AsITe (P2_1/m, no. 11), biaxially strained by -1.2% in the (100) plane | r²SCAN+D3(BJ) | direction-averaged hole mass m_h (harmonic mean): 0.621 mₑ | energy relative to the unstrained structure: 1.682 meV atom⁻¹ | avg. in-plane stress (+ = tension): -0.679 GPa
La2O7Zr2 pyrochlore, (111) in-plane biaxial strain of +2.4%, no out-of-plane cell relaxation | GGA-PBEsol (remark: doubtful) | direction-averaged hole mass m_h (harmonic mean): 0.875 mₑ
As2Cd (Pna2_1, no. 33) | TASK (remark: doubtful) | direction-averaged hole mass m_h (harmonic mean): 0.610 mₑ [observed: As2Cd (I4122): hole mass 0.094 m_e (along c, cyclotron resonance)]
AsCuSSi (R3m, no. 160) | r²SCAN | direction-averaged hole mass m_h (harmonic mean): 0.381 mₑ | optical transition energy (median): 4.370 eV
YScGaN3 (Imm2) | GGA-PBEsol | direction-averaged hole mass m_h (harmonic mean): 0.564 mₑ
ScMnCl5 (C2/c) | HISS | direction-averaged hole mass m_h (harmonic mean): 1.991 mₑ | largest on-site spin moment: 4.550 Bohr magnetons
Cd3MgS6Zn2 (P3m1, no. 156), lattice fixed to that of MgCd3Zn2Se6 | TASK | direction-averaged hole mass m_h (harmonic mean): 0.675 mₑ
willemite-II N4Si3 | LDA (remark: doubtful) | direction-averaged hole mass m_h (harmonic mean): 1.320 mₑ
C14H8Se2 (P2_1/c, no. 14), biaxially strained by +2% in the (100) plane | rVV10 (remark: doubtful) | direction-averaged hole mass m_h (harmonic mean): 2.182 mₑ
BaO12S4Sc2 (P-1, no. 2), lattice fixed to that of BaSc2Se4O12 | GGA-PBEsol | direction-averaged hole mass m_h (harmonic mean): 1.783 mₑ
Ga2STe2 (Imm2, no. 44), (100) in-plane biaxial strain of +1.5%, no out-of-plane cell relaxation | GGA-PBEsol | direction-averaged hole mass m_h (harmonic mean): 0.362 mₑ | energy relative to the unstrained structure: 2.392 meV atom⁻¹ | avg. in-plane stress (+ = tension): 1.019 GPa
HKS (Pmc2_1, no. 26) | HSE (remark: doubtful) | direction-averaged hole mass m_h (harmonic mean): 3.993 mₑ